Calculated properties

Compound; Space group; Method; Formation energy from the elements [eV atom⁻¹]; experiment
Cu3Au-type Au3Pd; -; revTPSS; -0.07; Au3Pd (alloy, Fm-3m): formation enthalpy = -32 kJ/mol, or -0.082 eV/atom (298 K, direct reaction calorimetry)
CsSbS2; P21/c; DFT-PBEsol; -0.75; -
Re2P; No. 62; B3LYP; -0.22; -
Fe2YbO4; No. 166; vdW-DF-cx; -1.93; -
OsGe2; No. 12; PET-OMat (a learned potential that was trained on PBE), at its own relaxed structure and not DFT's; -0.08; -
FeBiBa2S5; No. 62; LAK; -1.45; -
KBiSe2; R-3m; DFT-HSE06; -0.85; -
wolframite InTaO4; P2/c; RPBE; -2.17; -
RhTi; No. 123; optB88-vdW; -0.76; RhTi (phase not stated): formation enthalpy = -143 kJ/mol (calorimetry at 1400 K, high-temperature mixing calorimetry)
beta-FeSO4; -; DFT (LDA); -1.45; FeSO4 (phase not stated): formation enthalpy = -928.4 kJ/mol (298 K)
TaKO3; No. 221; r2SCAN+D3; -2.97; formation enthalpy = -1408 kJ/mol (perovskite, powder, calorimetry)
BiSeI; No. 62; r2SCANh; -0.49; formation enthalpy = -102.7 kJ/mol, or -0.3548 eV/atom (powder, 298 K, EMF of concentration cells)